We ran PBE0@PBE on Lu1 O2 Rb1 (R-3m) and found that its calculated E_g^dir is 6.021 eV. When ordered Na₀.₅Li₀.₅AgSe (P4mm) is calculated with GW (G₀W₀@PBE), the calculated E_g^dir is 0.676 eV. When InAlN2 (P3m1) (+4.5% biaxial strain in the (0001) plane) is calculated with GLLB-SC, the calculated E_g^dir is 1.764 eV. When Al0.5In0.5N (alloy, wurtzite, P63mc) is measured, the optical gap is 2.56 eV (film, sputtered on sapphire, degenerate n-type 10^20-10^21 cm-3, Burstein-Moss shifted). We ran PBEsol0 on MgZn3O4 (P3m1) (+4.5% uniaxial strain along [0001]) and found that its calculated E_g^dir is 3.399 eV. As measured, Mg0.25Zn0.75O (alloy, wurtzite, P63mc) has a band gap of 3.8 eV (film, 300 K, optical absorption).